{"compound": "MoReTe4", "space_group": "Cm", "method": "LDA", "remark": "doubtful: it includes the strain energy of another functional's geometry", "energy of formation [eV per atom]": -0.01}
{"compound": "NbWSi4", "space_group": "Cmmm", "method": "MACE-MPA-0 (machine-learned potential)", "lowest optical phonon at the zone centre (negative if imaginary) [cm⁻¹]": 149.1}
{"compound": "wurtzite gallium nitride", "system": "at p = 1.5 GPa", "method": "r2SCAN+rVV10", "calculated band gap [eV]": 2.40, "experiment": "GaN (hexagonal, P63mc) at ambient pressure: band gap = 3.4 eV"}
{"compound": "ordered Ta0.5Nb0.5SbO5", "space_group": "Pm", "system": "(100)-plane biaxial strain: +0.75%", "method": "PBE", "calculated band gap [eV]": 0.97}
{"compound": "calcium carbide (CaC2)", "space_group": "I4/mmm", "method": "PET-OMAD-S (machine-learned potential)", "remark": "without LO-TO splitting", "top optical phonon [cm⁻¹]": 1856, "experiment": "highest zone-centre phonon = 1864 cm⁻¹ (powder, Raman at room temperature)"}
{"compound": "In2B2P3As", "space_group": "Pmm2", "method": "WC", "volume [Å³ per atom]": 18.4}
{"compound": "barium iron niobate (Ba2FeNbO6)", "space_group": "P4/mmm", "method": "LDA", "remark": "not the ground state", "density of states within about 0.2 eV of the Fermi level [states/eV per atom]": 0.259, "spin polarisation near the Fermi level [%]": -42.44, "largest spin moment on one atom [μB]": 3.070}
{"compound": "ordered SrHf0.5Ti0.5O3", "space_group": "Amm2", "system": "uniaxial [010] strain of -4.5%", "method": "PBEsol", "remark": "doubtful", "mean electron mass [electron masses]": 2.01}
{"compound": "zinc tungstate (ZnWO4)", "system": "sheet", "method": "HSE06@PBE", "ionization potential [eV]": 8.98}
{"compound": "lanthanum scandate (LaScO3)", "space_group": "P3m1", "system": "lattice fixed to that of LaYO3", "method": "RPBE", "calculated smallest direct gap [eV]": 3.523, "experiment": "unstrained LaScO3 (Pnma): band gap = 6.0 eV (onset of optical conductivity)"}
{"compound": "scandium oxysulfide (Sc2O2S)", "space_group": "P6_3/mmc", "system": "uniaxial [1-100] strain of +1%", "method": "PBEsol", "remark": "without LO-TO splitting", "top optical phonon [cm⁻¹]": 607}
{"compound": "ordered AlP0.5As0.5", "space_group": "R3m", "method": "PBE", "density [g/cm³]": 2.995, "mean distance to the nearest neighbour [Å]": 2.410, "lattice constant a [Å]": 3.971, "lattice constant c [Å]": 19.47, "mean distance from the Al site to its 4 nearest neighbours [Å]": 2.433}